First-principles data

Cs₃BiCl₆ (Fm3̄m, cubic) was studied in PBE+D3(BJ), where its V/N equals 41.8 A^3/atom. When Cs3BiCl6 (C2/c) is measured, the volume is 36.04 Å³/atom (diffraction).